With r2SCAN, we obtain for CrHfB4 (space group Pbam) an atomic volume of 8.9 A^3/atom.
Calculations on Sn2PbBa6 (space group P-62m) with r2SCAN+rVV10 yield a magnetization M of 0.00 Bohr magnetons per atom.
With HSE06, we obtain for silver monobromide (AgBr) (space group P4_2/mmc) a min ω_opt(Γ) of -19 cm⁻¹ and a maximum phonon frequency ω_max at the Gamma point (no NAC) of 152 cm⁻¹. Measurements on AgBr (Fm-3m) find a highest zone-centre phonon of 79 cm⁻¹ (290 K, far-infrared reflection).
Calculations on Ti4NiBi2 (space group I4/mcm) with PBE yield an enthalpy of formation of -0.30 eV/atom.
With r2SCAN, we obtain for VMn2Si (space group Fm-3m) a max. atomic moment of 0.87 μB, a μ_0M_s of 0.26 T and an absolute spin polarisation at the Fermi level of 100 %.
Calculations on AuCu2RbTe2 (space group C2/m) with r2SCAN+rVV10 yield a magnetization M of 0.00 Bohr magnetons per atom.
With PBE, we obtain for antiperovskite SnBa3O a magnetization M of 0.00 Bohr magnetons per atom.
Calculations on BiSrF6 (space group Cmme) with PBEsol yield an atomic volume of 14.9 A^3/atom.